When C substituting for Ge in ilmenite-type MgGeO3 (space group R-3) (1 in 8) is calculated with r2SCAN, the cell parameter a is 4.942 angstrom, the lattice parameter c is 13.86 angstrom, the average distance from the dopant site to its 6 nearest neighbors is 2.081 angstrom and the relative change in volume per atom is 0.793 %.
We ran r2SCAN on Co replacing Cu (9-fold site) in SrNi4Cu8 (space group I4/mmm) (6.25% Co) and found that its cell parameter a is 8.415 angstrom, its lattice parameter c is 4.733 angstrom, its average distance from the dopant site to its 9 nearest neighbors is 2.537 angstrom and its relative change in volume per atom is -0.062 %.
We ran r2SCAN on Pb replacing Sn (11-fold site) in Pd2Sn (space group P-62m) (11.1% Pb) and found that its cell parameter a is 7.358 angstrom, its lattice parameter c is 3.304 angstrom, its average distance from the dopant site to its 11 nearest neighbors is 2.919 angstrom and its relative change in volume per atom is 1.344 %.
We ran r2SCAN on S replacing P (site 5 of 5) in Al6P5Sb (space group P3m1) (1 in 15) and found that its cell parameter a is 3.945 angstrom, its lattice parameter c is 19.36 angstrom, its average distance from the dopant site to its 4 nearest neighbors is 2.448 angstrom and its relative change in volume per atom is -0.340 %.
When S replacing Se (site 1 of 2) in MnSe (space group R-3m) (1 in 12) is calculated with PBEsol (remark: not the ground state), the cell parameter a is 3.699 angstrom, the lattice parameter c is 26.19 angstrom, the average distance from the dopant site to its 6 nearest neighbors is 2.501 angstrom and the relative change in volume per atom is -1.896 %.
Experiment gives EuOCl (P4/nmm) a = 3.965 Å (PbFCl type). We ran PBEsol on PbFCl-type EuOCl (space group P4/nmm) and found that its cell parameter a is 3.917 angstrom and its lattice parameter c is 6.709 angstrom.
We ran r2SCAN on Cd4HfSnO8 (space group P2/m) and found that its cell parameter a is 5.560 angstrom, its unit cell dimension b is 3.206 angstrom and its lattice parameter c is 10.06 angstrom.
As measured, GaTe (C2/m) has a = 17.404, b = 4.077, c = 10.456 Å (on the paper's own axes) and a density of 5.44 g/cm³ (monoclinic). When m-GaTe is calculated with r2SCAN+D3(BJ), the cell parameter a is 17.58 angstrom, the unit cell dimension b is 4.086 angstrom, the lattice parameter c is 10.54 angstrom, the crystallographic density D_x is 5.385 g/cm3, the average nearest-neighbor distance ⟨d_NN⟩ is 2.539 angstrom and the cell angle beta (conventional cell) is 105.3 degrees.